Crystal	Space group	System	Functional	Remark	Result	measured
ZnTe	F-43m	(110) surface, 17.5 Å film	DFT-PBEsol	doubtful: it includes the strain energy of another functional's geometry	surface energy 0.34 J/m2	surface energy = 0.56 J/m² ((110) face, fracture energy, fracture experiments)
Si2GeSn	#115	V_Ge[0], 32-atom cell, from the pure elements	PET-MAD-S 1.6 (machine-learned potential)	-	formation energy 3.45 eV	-
Ta2O5	#65	Mo_Ta, 1 in 8	DFT-PBEsol	doubtful: differences from other cells or methods may come from unequal k-meshes, smearings or other settings	largest spin moment on one atom 0.381 μB	-
FeSi-type RuSi	P213	(001) surface, 21.3 Å film	PBE0	-	calculated band gap 0.00 eV	bulk RuSi (P213): band gap = 0.26 eV (electrical transport)
Sb4S3Te3	-	neutral Sb vacancy (next to 5 S and 1 Te) in a sheet, 20-atom cell, from the pure elements	DFT-PBEsol	-	formation energy 1.91 eV	-
AgTaO3	#167	-	PBE0	-	calculated band gap 4.04 eV	-
Ca2Pd2Ge	#43	(100) facet, 4.9 Å film	DFT-PBEsol	-	surface energy 1.22 J/m2	-
PtSSe	-	N_S in a sheet, 1 in 12	DFT-PBEsol	-	lattice constant a 3.594 Å; height between the outermost atoms 2.658 Å; mean distance from the doped site to its 3 nearest neighbours 2.094 Å; change in area per atom -1.099 %	-
RbNaTiO3	C2/c	-	LDA+U	-	mean electron effective mass 2.35 m_e	-
InP3O9	#9	-	DFT-PBE	-	mean electron effective mass 0.62 m_e	-
NaZnAs	P4/nmm	-	DFT-PBEsol	-	lattice constant a 4.119 Å; lattice constant c 7.045 Å; density 4.538 g/cm³; mean distance to the nearest neighbour 2.724 Å; shortest distance between two atoms 2.567 Å	a = 4.176 Å
Ti4AlC2As	#187	V_Al[0], 32-atom cell, from the pure elements	SevenNet-0 (machine-learned potential)	-	formation energy 2.20 eV	-
A15 Zr3Au	#223	-	DFT (r2SCAN)	-	density of states within about 0.4 eV of the Fermi level 0.861 states/eV per atom	-
Ge7Si5	#1	V_Ge[0] (next to 2 Ge and 2 Si), 36-atom cell	DFT-PBE	-	calculated gap between filled and empty levels 0.000 eV	-
MgLa2TiO6	P21/c	(010) surface, 5.6 Å film	DFT-PBE	-	electron affinity 1.87 eV	-
PtPBr	#156	two-dimensional (2D) nanosheet, 2 layers	PBE+D3(BJ)	-	mean distance to the nearest neighbour 2.479 Å; height between the outermost atoms 9.084 Å; mean spacing of the layers 6.036 Å	-
BAs	#194	two-dimensional (2D) nanosheet, 3 layers	rev-vdW-DF2	-	electron affinity 5.08 eV	-
Al2TeSe	-	V_Te[0] in a sheet, 36-atom cell	DFT (LDA)	doubtful	ionization energy 5.47 eV	-
Mg2Cd	#63	(001) facet, 10.1 Å film	DFT-PBE	-	work function 3.80 eV	-
HfZr3S8	#164	two-dimensional (2D) nanosheet, 2 layers	PBE+D3(BJ)	-	mean distance to the nearest neighbour 2.549 Å; height between the outermost atoms 8.665 Å; mean spacing of the layers 5.749 Å	-
InSn	#12	(010) facet, 4.9 Å film	optB88-vdW	doubtful: the k-mesh, or the interpolation on it, may be too coarse	density of states within about 0.2 eV of the Fermi level 0.527 states/eV per atom	-
SiO2	#33	(010) facet, 14.1 Å film	DFT-PBE	-	calculated band gap 3.82 eV	bulk SiO2 (amorphous, fused silica): band gap = 9.0 eV (298 K)
FeCo2	#187	(11-20) facet, 7.3 Å film	DFT (r2SCAN)	-	calculated band gap 0.00 eV	-
In4Se3S	#8	two-dimensional (2D) nanosheet, 2 layers	HSE06@PBE	-	calculated band gap 1.82 eV	-